Calculated properties

As measured, ZrS2 (P-3m1) has a highest zone-centre phonon of 335 cm⁻¹ (Raman at room temperature).
Task: estimate the HSEsol result for 1T-ZrS2 (space group P-3m1) (remark: without LO-TO splitting).
Answer: ω$_{max}$(Γ) 342 1/cm

Experiment gives LiCl (Fm-3m) a highest zone-centre phonon of 201 cm⁻¹ (film, far-infrared transmission).
Task: estimate the optB86b-vdW result for B1 lithium chloride (remark: without LO-TO splitting).
Answer: ω$_{max}$(Γ) 204 1/cm

As measured, C (Fd-3m) has a highest zone-centre phonon of 1332 cm⁻¹ (diamond, single crystal, Raman).
Task: estimate the vdW-DF2 result for cubic diamond (carbon) (remark: without LO-TO splitting).
Answer: ω$_{max}$(Γ) 1259 1/cm

Experiment gives InSb (F-43m) a highest zone-centre phonon of 179.6 cm⁻¹ (zincblende, 300 K, polarized micro-Raman).
Q: What does r²SCAN+D4 give for zinc blende indium antimonide (remark: without LO-TO splitting)?
A: The ω$_{max}$(Γ) is 176 1/cm.

When LiBr (Fm-3m) is measured, the highest zone-centre phonon is 171 cm⁻¹ (film, 295 K, far-infrared transmission minimum).
Task: estimate the GGA-PBE result for rock salt lithium bromide (remark: without LO-TO splitting).
Answer: ω$_{max}$(Γ) 141 1/cm

Experimentally, MnF2 (P42/mnm) has a highest zone-centre phonon of 476 cm⁻¹ (rutile, single crystal, 298 K, B2g, highest Raman-active mode; infrared modes not listed, Raman scattering).
Task: estimate the RPBE result for rutile MnF2 (space group P42/mnm) (remark: without LO-TO splitting).
Answer: ω$_{max}$(Γ) 418 1/cm

Experiment gives PdSe2 (Pbca) a highest zone-centre phonon of 271.5 cm⁻¹ (orthorhombic puckered pentagonal layered, 300 K, Raman).
Task: estimate the r²SCAN+D4 result for orthorhombic palladium diselenide (remark: without LO-TO splitting).
Answer: ω$_{max}$(Γ) 268 1/cm

Measurements on GaSb (F-43m) find a highest zone-centre phonon of 225.6 cm⁻¹ (zinc blende, Raman scattering).
Task: estimate the rVV10 result for zinc-blende GaSb (space group F-43m) (remark: without LO-TO splitting).
Answer: ω$_{max}$(Γ) 205 1/cm

Experimentally, Cu3N (cubic anti-ReO3, Pm-3m) has a highest zone-centre phonon of 629.1 cm⁻¹ (film, FTIR reflectivity and transmissivity).
Q: What does revPBE give for Cu3N (space group Pm-3m) (remark: without LO-TO splitting)?
A: The ω$_{max}$(Γ) is 604 1/cm.

Task: estimate the PBE0 result for MnCoNiLi$_{3}$O$_{6}$ (space group C2) (remark: without LO-TO splitting).
Answer: ω$_{max}$(Γ) 634 1/cm

Measurements on NaCl (Fm-3m) find a highest zone-centre phonon of 164 cm⁻¹ (film, far-infrared transmission).
Task: estimate the BLYP result for rock salt sodium chloride (space group Fm$\bar{3}$m) (remark: without LO-TO splitting).
Answer: ω$_{max}$(Γ) 138 1/cm

Experiment gives TbMnO3 (Pnma) a highest zone-centre phonon of 644.4 cm⁻¹ (orthorhombic perovskite, single crystal, 300 K, far-infrared reflectivity).
Q: What does revTPSS give for orthorhombic terbium manganite (remark: without LO-TO splitting)?
A: The ω$_{max}$(Γ) is 641 1/cm.

In experiments on SiC (F-43m), the highest zone-centre phonon is 797.5 cm⁻¹ (3C (zinc blende), 292 K, FTIR reflectance).
Q: What does AM05 give for 3C-silicon carbide (space group F$\bar{4}$3m) (remark: without LO-TO splitting)?
A: The ω$_{max}$(Γ) is 788 1/cm.

Q: What does GGA-PBEsol give for hexagonal magnesium diboride (remark: without LO-TO splitting)?
A: The ω$_{max}$(Γ) is 692 1/cm.

When KI (Fm-3m) is measured, the highest zone-centre phonon is 101 cm⁻¹ (film, far-infrared transmission).
Task: estimate the PET-MAD, harmonic, on a structure that the potential relaxed and DFT didn't result for KI (space group Fm-3m) (remark: without LO-TO splitting).
Answer: ω$_{max}$(Γ) 102 1/cm

Q: What does vdW-DF2 give for Li$_{2}$GeO$_{3}$ (lithium metagermanate) (space group Cmc2$_{1}$) (remark: without LO-TO splitting)?
A: The ω$_{max}$(Γ) is 727 1/cm.

In the lab, TbPO4 (I41/amd) shows a highest zone-centre phonon of 1049 cm⁻¹ (zircon, single crystal, 298 K, highest Raman-active mode, B1g internal; 11 of 12 expected Raman modes observed, polarized Raman).
Task: estimate the GGA-PBEsol result for TbPO4 (space group I41/amd) (remark: without LO-TO splitting).
Answer: ω$_{max}$(Γ) 1035 1/cm

In the lab, CsI (Pm-3m) shows a highest zone-centre phonon of 63.7 cm⁻¹ (give or take 1.7).
Task: estimate the GGA-PBEsol result for CsCl-type cesium iodide (space group Pm$\bar{3}$m) (remark: without LO-TO splitting).
Answer: ω$_{max}$(Γ) 58 1/cm

When CuCl (F-43m) is measured, the highest zone-centre phonon is 173 cm⁻¹ (single crystal, 80 K, Raman).
Task: estimate the r²SCAN+rVV10 result for zinc blende copper(I) chloride (remark: without LO-TO splitting).
Answer: ω$_{max}$(Γ) 167 1/cm

Q: What does GGA-PBEsol give for InTe (space group Fm-3m) (remark: without LO-TO splitting)?
A: The ω$_{max}$(Γ) is 90 1/cm.

Task: estimate the revTPSS result for Nb2AlC MAX phase (space group P63/mmc) (remark: without LO-TO splitting).
Answer: ω$_{max}$(Γ) 654 1/cm

Q: What does revPBE+D3 give for bismuthinite (bismuth sulfide) (space group Pnma) (remark: without LO-TO splitting)?
A: The ω$_{max}$(Γ) is 298 1/cm.

Task: estimate the r²SCAN+D4 result for PtSe2 (space group P-3m1) (remark: without LO-TO splitting).
Answer: ω$_{max}$(Γ) 229 1/cm

Measurements on SrSe (Fm-3m) find a zone-centre TO phonon of 141 cm⁻¹.
Task: estimate the r²SCAN result for rock salt strontium selenide (remark: without LO-TO splitting).
Answer: ω$_{max}$(Γ) 135 1/cm

When Cu3BiS3 (P212121) is measured, the highest zone-centre phonon is 331 cm⁻¹ (film, Raman).
Task: estimate the r²SCAN+D4 result for wittichenite Cu$_{3}$BiS$_{3}$ (remark: without LO-TO splitting).
Answer: ω$_{max}$(Γ) 356 1/cm

Q: What does vdW-DF3-opt2 give for LiV$_{3}$O$_{8}$ (lithium trivanadate) (space group P2$_{1}$/m) (remark: without LO-TO splitting)?
A: The ω$_{max}$(Γ) is 1030 1/cm.

Measurements on ZnS (F-43m) find a highest zone-centre phonon of 277 cm⁻¹ (Raman scattering at room temperature).
Task: estimate the BLYP result for zinc-blende ZnS (space group F-43m) (remark: without LO-TO splitting).
Answer: ω$_{max}$(Γ) 241 1/cm

In the lab, ZnAl2O4 (Fd-3m) shows a highest zone-centre phonon of 758 cm⁻¹ (single crystal, Raman).
Q: What does r²SCAN+rVV10 give for ZnAl2O4 spinel (space group Fd-3m) (remark: without LO-TO splitting)?
A: The ω$_{max}$(Γ) is 786 1/cm.

Measurements on Ga2S3 (Cc) find a highest zone-centre phonon of 407 cm⁻¹ (powder, Raman scattering).
Q: What does PBE0 give for monoclinic gallium(III) sulfide (space group Cc) (remark: without LO-TO splitting)?
A: The ω$_{max}$(Γ) is 411 1/cm.

When SnZrS3 (Pnma) is measured, the highest zone-centre phonon is 331.5 cm⁻¹ (single crystal, 5 K, Raman).
Task: estimate the SCAN result for SnZrS$_{3}$ (space group Pnma) (remark: without LO-TO splitting).
Answer: ω$_{max}$(Γ) 334 1/cm

Task: estimate the r²SCAN+rVV10 result for spinel mercury chromium sulfide (remark: without LO-TO splitting).
Answer: ω$_{max}$(Γ) 389 1/cm

In the lab, ZrS3 (P21/m) shows a highest zone-centre phonon of 530 cm⁻¹ (ZrSe3 type, Ag mode, S-S pair stretch, Raman).
Q: What does PET-MAD, harmonic, on a structure that the potential relaxed and DFT didn't give for ZrS$_{3}$ (zirconium trisulfide) (space group P2$_{1}$/m) (remark: without LO-TO splitting)?
A: The ω$_{max}$(Γ) is 539 1/cm.